{"compound": "F6MgMo", "space_group": "C2/m", "system": "S_F (site 1 of 2), 1 out of 24", "method": "r²SCAN+D3(BJ)", "lattice constant a [Å]": 5.102, "lattice constant b [Å]": 8.348, "lattice constant c [Å]": 5.102, "mean distance from the doped site to its 2 nearest neighbours [Å]": 2.282, "change in volume per atom [%]": 4.425}
{"compound": "CrF4Na2", "space_group": "P2_1/c", "method": "HSE06", "lattice constant a [Å]": 3.384, "lattice constant b [Å]": 9.515, "lattice constant c [Å]": 5.682, "observed": "a = 3.348 Å (single crystal, single-crystal X-ray diffraction, on the paper's own axes)"}